Calculated properties

We ran DFT (PBEsol) on SmCd3 (No. 194) and found that its average volume per atom is 23 Å³ per atom.
We ran r²SCAN+rVV10 on PO2Br (No. 76) and found that its average volume per atom is 18 Å³ per atom.
We ran r2SCAN meta-GGA on Fe5B2 (No. 65) and found that its average volume per atom is 10 Å³ per atom.
We ran HSEsol on Rb2CuBi (No. 63) and found that its average volume per atom is 37 Å³ per atom.
When Ni6CoO7 (No. 160) is calculated with r²SCAN+U, the average volume per atom is 9 Å³ per atom.
We ran r²SCAN+U+rVV10 on Ra2CrWO6 (P-6m2) and found that its average volume per atom is 14 Å³ per atom.
When LiReO4 (lithium perrhenate) (No. 1) is calculated with DFT (PBE), the average volume per atom is 30 Å³ per atom. In the lab, LiReO4 (P-1) shows a volume of 14.47 Å³/atom (diffraction).
When TiCl (P-3m1) is calculated with vdW-DF-cx, the average volume per atom is 18 Å³ per atom.